DFT results

HSE06+D3(BJ) predicts that VF5 (vanadium pentafluoride) (Cc, monoclinic) (at a pressure of 2 GPa) has a theoretical smallest direct gap of 5.455 eV.

r²SCAN predicts that half-Heusler AsCoZr (+2.4% biaxial (001) strain at constant perpendicular cell length) has a theoretical smallest direct gap of 1.987 eV.

HSE03 gives Al2BInN4 (P-42m, tetragonal) a theoretical smallest direct gap of 3.090 eV.

HISS+SOC gives the rubidium potassium scandium fluoride RbKScF5 (Pmmm, orthorhombic) (constrained to the RbKAlF5 lattice) a theoretical smallest direct gap of 10.26 eV.

HSE predicts that ordered Rb2S0.5Se0.5 (P4/mmm, tetragonal) (under biaxial strain of -0.5% in the (001) plane) has a theoretical smallest direct gap of 2.793 eV, an energy relative to the unstrained cell of -0.462 meV/atom and a mean in-plane stress, positive in tension of -0.176 GPa.

GGA-PBEsol predicts that Be2Sn2P3As (C2) (+2.4% biaxial strain in the (001) plane) has a theoretical smallest direct gap of 0.812 eV.

HISS gives the rubidium gallium hydride RbGaH4 (F-43m, cubic) a theoretical smallest direct gap of 6.565 eV.

GW (G0W0@r2SCAN) predicts that ordered Rb3Au2Br0.5Cl0.5 (I4/mmm, tetragonal) has a theoretical smallest direct gap of 2.495 eV.

LAK predicts that ordered In0.8Al0.2P (R3m, rhombohedral) has a theoretical smallest direct gap of 1.916 eV. Experiment gives In0.8Al0.2P (P63mc) a band gap of 1.8 eV (nanostructure, 300 K, broad cathodoluminescence peak assigned to the shell).

HSE gives ordered Cs0.5Rb0.5LiS (P4mm, tetragonal) a theoretical smallest direct gap of 3.739 eV.

PBE0 predicts that intermetallic TiRuAl2 (F-43m, cubic) (+2.4% biaxial (001) strain at constant perpendicular cell length) has a theoretical smallest direct gap of 1.448 eV.

rev-vdW-DF2 predicts that Cd5SeTe4 (R3m) (-3% biaxial strain in the (0001) plane) has a theoretical smallest direct gap of 0.158 eV. When unstrained Cd5SeTe4 (alloy, F-43m) is measured, the band gap is 1.43 eV (photoluminescence).

DD-r2SCANH predicts that BiI2O2Y (P4mm, tetragonal) has a theoretical smallest direct gap of 3.667 eV.

TASK predicts that HgZn2Te3 (C2) has a theoretical smallest direct gap of 1.557 eV.

HSE predicts that Br2IIn (P63/mmc, hexagonal) has a theoretical smallest direct gap of 2.352 eV and a hole mass (harmonic mean over directions) of 1.374 m_e.

DFT-LDA predicts that ordered Ga0.5Al0.5BP2 (Pm, monoclinic) (under biaxial strain of -0.8% in the (100) plane) has a theoretical smallest direct gap of 0.414 eV.

HISS predicts that Ag3PS4 (Pmn21) has a theoretical smallest direct gap of 2.827 eV. When it is measured, the band gap is 2.43 eV (powder, diffuse reflectance).

HSE gives the scandium indium selenide ScInSe2 (P63/mmc, hexagonal) (under biaxial strain of -1% in the (0001) plane) a theoretical smallest direct gap of 1.807 eV, an energy relative to the unstrained cell of 1.440 meV/atom and a mean in-plane stress, positive in tension of -0.920 GPa.

HSE gives Al2BP3 (P3m1, trigonal) (uniaxially strained by +3% along [0001]) a theoretical smallest direct gap of 2.191 eV.

LMBJ gives RbSSeY (R3m, rhombohedral) a theoretical smallest direct gap of 3.625 eV.

HSE predicts that rock-salt magnesium selenide (-3% biaxial (001) strain at constant perpendicular cell length) has a theoretical smallest direct gap of 3.922 eV. In the lab, unstrained MgSe (zinc blende, F-43m) shows a band gap of 4.05 eV (300 K).

HSE12s gives Cu2ZnSnS4 (I-4) (+1% uniaxial strain along [001]) a theoretical smallest direct gap of 1.749 eV, an energy relative to the unstrained cell of 0.324 meV/atom and a uniaxial stress, positive in tension of 0.517 GPa.

GGA-PBEsol gives the lithium rhodium sulfide LiRhS2 (P-3m1, trigonal) (+1.5% shear, axes [0001] and [1-100]) a theoretical smallest direct gap of 0.991 eV.

r²SCAN predicts that zinc-blende ZnSe (F-43m) (at 2 GPa) has a theoretical smallest direct gap of 1.992 eV. Experiment gives ZnSe (F-43m) at ambient pressure a band gap of 2.58 eV (298 K, direct).